When HfAl2Si [I-4m2, tetragonal] is calculated with r²SCAN, the volume is 16 Å³ per atom.

We ran r²SCAN on Mo2Se3S [R3m] and found that its volume is 21 Å³ per atom.

We ran r²SCAN on Li2BaRuSi [P4/nmm, tetragonal] and found that its volume is 25 Å³ per atom.

We ran r²SCAN on Sc3Cu3Sb4 [I-43d, cubic] and found that its volume is 20 Å³ per atom.

We ran r²SCAN on La2C2As [Cmmm, orthorhombic] and found that its volume is 23 Å³ per atom.

When Pd8B [Fm-3m, cubic] is calculated with r²SCAN, the volume is 14 Å³ per atom.

When ZnGa2SiAs4 [I-42m, tetragonal] is calculated with r²SCAN, the volume is 22 Å³ per atom.

When Sb2Te2S [R-3m, rhombohedral] is calculated with HSE06+D3, the volume is 28 Å³ per atom.

We ran r2SCAN+U on chromium orthoniobate (CrNbO4) [I4_1md, tetragonal] and found that its volume is 11 Å³ per atom.

When Sr3Nb2O7 [I4/mmm] is calculated with r2SCAN+rVV10, the volume is 14 Å³ per atom.

We ran r2SCAN+rVV10 on Na2Th3Ge3 [P6_3/mcm, hexagonal] and found that its volume is 26 Å³ per atom.

When Co2AlGe2 [P-3m1] is calculated with r²SCAN, the volume is 13 Å³ per atom.

When Ti3Mo2B4C4 [R-3m, rhombohedral] is calculated with PBEsol, the volume is 9 Å³ per atom.

We ran r²SCAN on MnGaO3 [P-1, triclinic] and found that its volume is 10 Å³ per atom.

When ordered CsFeSn0.125Si1.875O6 [P1, triclinic] is calculated with r2SCAN+U, the volume is 17 Å³ per atom.

When Fe2MnGa [P4/nmm, tetragonal] is calculated with r²SCAN, the volume is 13 Å³ per atom.

When lanthanum orthoniobate (LaNbO4) [P2/c, monoclinic] is calculated with r2SCAN+rVV10, the volume is 14 Å³ per atom. Experiment gives LaNbO4 (C2/c) a volume of 13.95 Å³/atom (diffraction).

When CaY4GaS4 [I4/m] is calculated with r²SCAN, the volume is 23 Å³ per atom.

We ran r2SCAN+rVV10 on Ba4CaHg2Si2 [I4/mcm, tetragonal] and found that its volume is 34 Å³ per atom.

When SrAl2ThO6 [I-42m] is calculated with r²SCAN, the volume is 11 Å³ per atom.

We ran r2SCAN+rVV10 on Co2PdTe6 [P-31m, trigonal] and found that its volume is 23 Å³ per atom.

When Nb2Mo7C6O2N2 [P-3m1, trigonal] is calculated with r²SCAN, the volume is 11 Å³ per atom.

We ran r²SCAN on Li2Rh2B [P4/mbm] and found that its volume is 13 Å³ per atom.

When Y3Bi2Se [P-3m1, trigonal] is calculated with r2SCAN+rVV10, the volume is 29 Å³ per atom.

We ran HSE06 on GaVSiO5 [Pnma, orthorhombic] and found that its volume is 11 Å³ per atom.

We ran r²SCAN on Ta4WC4 [P4/nmm, tetragonal] and found that its volume is 12 Å³ per atom.

We ran r²SCAN on Fe2Pt [P4/mmm, tetragonal] and found that its volume is 13 Å³ per atom.

We ran vdW-DF3-opt2 on ZnMoS4 [I-4] and found that its volume is 23 Å³ per atom.

We ran r2SCAN+rVV10 on Hf12Hg3Pb2B6Bi5 [P-6m2] and found that its volume is 20 Å³ per atom.

We ran r²SCAN on WPt3 [I4/mmm] and found that its volume is 15 Å³ per atom.

When vanadium dioxide fluoride (VO2F) [P3_121, trigonal] is calculated with r2SCAN+U, the volume is 12 Å³ per atom.

We ran HSE06 on CaLaGa3OS6 [P2_1, monoclinic] and found that its volume is 22 Å³ per atom.